Computed values

[rev-vdW-DF2] AlGa3TeSe3 (P3m1), +1.5% biaxial strain parallel to (0001), zero out-of-plane strain: strain energy Es = 3.470 meV/atom, ⟨σ∥⟩ (tension positive) = 1.460 GPa
[DFT-LDA] IrRuMo4WTa (Pmm2): density of electronic states g(E) within roughly 0.2 eV on either side of the Fermi level = 1.106 states/eV per atom
[SevenNet-0 (machine-learned potential)] WTl3O3F3 (R3): C11 = 36.84 GPa, C12 = 32.55 GPa, C13 = 23.70 GPa, C33 = 27.60 GPa, C44 = 7.45 GPa
[HSE06+BSE] Kr (P63/mmc): binding energy Eb of the lowest-energy direct exciton = 2.056 eV, EX (lowest bright state) = 6.591 eV, real part of the complex refractive index at 589 nm with excitonic effects = 1.472 [experimental value: Kr (fcc, Fm-3m): exciton binding energy = 1.53 eV (Wannier series Rydberg from n>1 states; n=1 exciton deviates, exciton series spectra); Kr (solid, Fm-3m): refractive index = 1.346 (at 546.1 nm, solid at the triple point)]
[r2SCAN meta-GGA] Ni6Pt2LaCaB2 (P6/mmm): reflectivity at 589 nm = 54.74 %, index of refraction at 589 nm = 3.307, extinction coefficient κ (λ = 589 nm) = 3.268, index of refraction at 193 nm = 1.373, extinction coefficient κ (λ = 193 nm) = 1.805
[r2SCAN meta-GGA] SnInPd2 (Pmmm): reflectivity at 589 nm = 64.28 %, index of refraction at 589 nm = 2.088, extinction coefficient κ (λ = 589 nm) = 3.720, index of refraction at 193 nm = 1.128, extinction coefficient κ (λ = 193 nm) = 2.107
[r2SCAN meta-GGA] 4H-ZnS (P6_3mc), uniaxial ε_[1-100] = -3%, ε⊥ = 0: calculated electronic band gap = 2.8 eV [experimental value: unstrained ZnS (4H, P63mc): band gap = 3.85 eV]
[CHGNet 0.3.0 (machine-learned potential)] Al3In4P5As2 (R3m), pressure: 2 GPa: volume per atom = 24 Å³ per atom
[HSE06 hybrid DFT] NiSe2 (Pa-3) (remark: doubtful: it includes the strain energy of another functional's geometry): heat of formation = -0.2 eV atom⁻¹ [experimental value: formation enthalpy = -108.9 kJ/mol, or -0.3762 eV/atom (298 K, quoted from Gmelin's Handbook of Inorganic Chemistry)]
[PBEsol+D3(BJ)] GaBiO2S (P4mm): volume per atom = 16 Å³ per atom
[MACE-MPA-0 (machine-learned potential)] Co3CuAl4 (P4/mmm): K0 = 172 GPa
[TPSS] W5Nb2 (R-3m), (11-20) biaxial strain, ε = +2%: density of electronic states g(E) within roughly 0.2 eV on either side of the Fermi level = 0.419 states/eV per atom
[HISS] CoMo5W2 (Pmmm): volume per atom = 15 Å³ per atom
[HSE06+D3(BJ)] C9H11NO3 (P1): calculated Eg^dir = 4.743 eV
[MACE-MPA-0+D3(BJ) (machine-learned potential)] GaHg2NaS4 (I-42m): volume per atom = 24 Å³ per atom
[HSE06+D3(BJ)] SnInS (R-3m): calculated electronic band gap = 0.0 eV